First-principles data

crystal & symmetry & system & functional & remark & result & experiment \\
\hline
zinc silicon nitride (ZnSiN$_{2}$) & R3m & - & PET-MAD-S 1.6 (machine-learned potential) & - & C44 83.63 GPa & - \\
LiLaP2O7 & I-4m2 & - & DFT-LDA & doubtful & electronic density of states near the Fermi level (within about 0.4 eV) 0.050 states/eV per atom & - \\
tetragonal silver thiogallate & - & P = 4 GPa & r²SCAN & - & average electronic part of the relative permittivity 6.454; direction-averaged n(0) 2.540 & AgGaS2 (chalcopyrite, I-42d) at ambient pressure: electronic permittivity 5.7, refractive index 2.32 \\
CrMoN$_{2}$ & P3m1 & P3m1 ordered phase, 12% dissimilar pairs & GGA-PBE & doubtful & electronic density of states near the Fermi level (within about 0.4 eV) 0.593 states/eV per atom & - \\
Ga3P2As & Imm2 & - & PBEsol0 & - & calculated minimum vertical band gap 2.861 eV & - \\
Lu$_{2}$FeCo$_{3}$ & P6$_{3}$/mmc & - & GGA-PBE & - & formation enthalpy -0.3 eV/atom & - \\
ReSTe & F$\bar{4}$3m & - & GGA-PBEsol & - & bulk modulus B 81 GPa & - \\
D03 Fe3Ga & Fm-3m & - & PET-OMat-S (machine-learned potential) & - & lowest optical phonon frequency at Γ (imaginary shown as negative) 198.2 1/cm & - \\
H$_{2}$PbNi$_{2}$As$_{2}$O$_{10}$ & C2/m & - & PET-OMat-S (machine-learned potential) & not the ground state & lowest optical phonon frequency at Γ (imaginary shown as negative) 69.88 1/cm & - \\
fluorite cadmium fluoride & Fm$\bar{3}$m & (111)-plane biaxial strain: +2.4% & GW (G0W0 from LDA) & - & calculated bandgap 5.5 eV & unstrained CdF2 (Fm-3m): band gap 8.0 eV (approximate value) \\
α-Si3N4 & P31c & +1.2% uniaxial strain along [0001] & HSE06@PBE & - & calculated minimum vertical band gap 6.305 eV & unstrained Si3N4 (P31c): optical gap 5.6 eV (powder, diffuse reflectance edge) \\
AlInN2 & R-3m & - & DFT-LDA & without LO-TO splitting & top zone-centre optical mode 618 1/cm & - \\